DFT results

Within HSEsol, Li4SnPbI8 (P-1, #2) is found to have a calculated band gap of 2.62 eV.
Within HSE, a thin film exposing the (10-10) face of ScPd2Sn (about 12 Å thick, orientation given in the ordered crystal's axes, with nickel in place of the outermost palladium) is found to have a calculated band gap of 0.00 eV.
Within r²SCAN, RbAg2Cl3(0 1 0) surface (Immm, #71) (d_slab = 8.2 Å) is found to have a calculated band gap of 2.72 eV.
Within HSE06+D3(BJ), a sheet of GeP (R-3m) (4 layers) is found to have a calculated band gap of 0.62 eV. In the lab, bulk GeP (C2/m) shows a band gap of 0.9 eV.
HgZnTe2 (Pna21) was studied in HISS, where its calculated band gap equals 1.33 eV.
Cu3AlGa2Te6 (P31m) was studied in r²SCAN, where its calculated band gap equals 0.00 eV.
The (1 1 0) surface plane of copper cadmium germanium selenide (Cu2CdGeSe4) (Pmn21, #31) (d_slab = 10.4 Å) was studied in HSE, where its calculated band gap equals 1.72 eV. As measured, bulk Cu2CdGeSe4 (orthorhombic, Pmn21) has a band gap of 1.2 eV.
rock salt gallium monotelluride(0 0 1) surface (Fm-3m, #225) (d_slab = 17.4 Å) was studied in GGA-PBEsol, where its calculated band gap equals 0.00 eV. In experiments on bulk GaTe (monoclinic layered, C2/m), the band gap is 1.66 eV (photoluminescence).
Within LDA, ordered CaAl3.5Ga0.5 (C222, #21) is found to have a calculated band gap of 0.00 eV.
Within HISS, Cu3Al(11-20) surface (P3m1, #156) (d_slab = 6.6 Å) is found to have a calculated band gap of 0.00 eV.
A nanosheet of CaSn2O3 (Pnma, #62) (1 layer thick) was studied in HISS, where its calculated band gap equals 3.21 eV.
LaRhSiN(1 0 0) surface (P4/nmm, #129) (d_slab = 7.9 Å) was studied in r²SCAN, where its calculated band gap equals 0.00 eV.
Within HISS, the (110) surface of CsKAgSb (Ama2) (12.8 Å film) (remark: doubtful: the gap is so narrow that the bands may be crossed or inverted) is found to have a calculated band gap of 0.11 eV.
Within HSE12s, NiCu3 (Pmmn, #59) is found to have a calculated band gap of 0.00 eV. In experiments on Cu0.75Ni0.25 (alloy, Fm-3m), the band gap is 0 eV (metallic, no gap).
Within HSE, LaNiCu2(11-20) surface (R3m, #160) (d_slab = 4.1 Å) is found to have a calculated band gap of 0.00 eV.
Within HSE, the (010) surface of In4GaAs3Sb2 (Cm) (6.6 Å film) is found to have a calculated band gap of 0.80 eV.
NbMo2Al8(1 0 0) surface (C2/m, #12) (d_slab = 9.1 Å) was studied in HSE, where its calculated band gap equals 0.00 eV.
Within HSE, CoAg2Cu3 (P-3m1, #164) is found to have a calculated band gap of 0.00 eV.
Within MS-PBEl, the (001) surface of BaCuSn2 (Cmcm) (6.9 Å film) is found to have a calculated band gap of 0.00 eV.
AgGaS2 (P3m1) was studied in optB86b-vdW, where its calculated band gap equals 0.80 eV. Measurements on AgGaS2 (I-42d) find a band gap of 2.7 eV.
Within r²SCAN+SOC, SrMg2Y(1 1 0) surface (P4/mmm, #123) (d_slab = 8.4 Å) is found to have a calculated band gap of 0.00 eV.
CuAg3Pb2Te6 (P1) was studied in r²SCAN, where its calculated band gap equals 0.00 eV.
cadmium pyrotantalate (Cd2Ta2O7) (C2/m, #12) was studied in r²SCAN, where its calculated band gap equals 3.71 eV. In the lab, Cd2Ta2O7 (Fd-3m) shows a band gap of 3.35 eV.
Within HSE, the (010) surface of Zn5S2SeTe2 (Cm) (6.0 Å film) is found to have a calculated band gap of 2.92 eV.